Calculated properties

## NiCaC2 in Cc
PBE results
volume: 12.7 Å³/atom

## Rb2Mn3F12 in R-3m
r²SCAN+U results
volume: 15.0 Å³/atom

## KRhS2 in R-3m
PBE results
volume: 20.3 Å³/atom

## MnVO7As in P1
r2SCAN results
volume: 11.9 Å³/atom

## Al3PtNi2Hf3 in P-62m
r2SCAN results
volume: 16.1 Å³/atom

## MoMnNaN3 in Cc
r2SCAN results
volume: 14.0 Å³/atom

## Al6Tc in Cmcm
r2SCAN results
volume: 15.9 Å³/atom

## Mg3PoSe2 in Cc
r²SCAN+rVV10 results
volume: 29.1 Å³/atom

## FeCs2GeSe4 in C2
r2SCAN results
volume: 34.9 Å³/atom

## potassium plumbate in C2/m
r²SCAN+rVV10 results
volume: 16.1 Å³/atom
measured: K2PbO3 (P63/mcm): volume 15.87 Å³/atom (diffraction)

## Fe3LiK2Se4 in P2
r2SCAN results
volume: 22.4 Å³/atom

## CuRe3Ti4 in P4/mmm
r2SCAN results
volume: 14.9 Å³/atom